First-principles data

1. Li2Mn(SO4)2·2H2O (space group P2_1/c, No. 14): r2SCAN+U+rVV10 E_hull 9 meV per atom, density ρ 2.62 g cm⁻³
2. CrO5As (space group P2_1/c, No. 14): r2SCAN+U+rVV10 shifted to the HSE06 gap zero-frequency electronic refractive index 2.13, high-frequency dielectric constant 4.54, real part of the complex refractive index at 589 nm 2.22, long-wavelength refractive-index anisotropy 0.075, optical anisotropy Δn (589 nm) 0.061, Abbe coefficient 16
3. Al2Ba (space group P6/mmm, No. 191): r2SCAN average partial charge on barium by Bader partitioning 1.23 e, average partial charge on aluminum by Bader partitioning -0.61 e
4. gallium tantalate (GaTaO4) (space group C2/m, No. 12): r2SCAN bandgap (r2SCAN, SOC not included) 4.71 eV; vs measured: GaTaO4 (P2/c): band gap 4.61 eV (powder, diffuse reflectance)
5. SnCu2LaN (space group Cmcm, No. 63): r2SCAN reflectivity at 450 nm 42 %, reflectivity at 550 nm 45 %, reflectivity at 633 nm 46 %, reflectivity at 650 nm 45 %
6. Al3Cu7 (space group C2/m, No. 12): r2SCAN DOS(EF) 0.25 per eV per atom
7. AlMgYCa (space group P4mm, No. 99): r2SCAN interband imaginary permittivity ε″ at 0.5 eV 52, interband imaginary permittivity ε″ at 0.75 eV 38, interband imaginary permittivity ε″ at 1 eV 32, interband imaginary permittivity ε″ at 1.25 eV 30, interband imaginary permittivity ε″ at 1.5 eV 22, interband imaginary permittivity ε″ at 2 eV 16
8. NiCa3P2 (space group Pnma, No. 62): r2SCAN Vzz at the Ni nucleus 13.8 ×10²¹ V/m², Ni-site field-gradient asymmetry parameter 0.20, modulus of the nickel nuclear quadrupole coupling e²Qq/h 53.9 MHz, max. NQR freq. (Ni) 27.2 MHz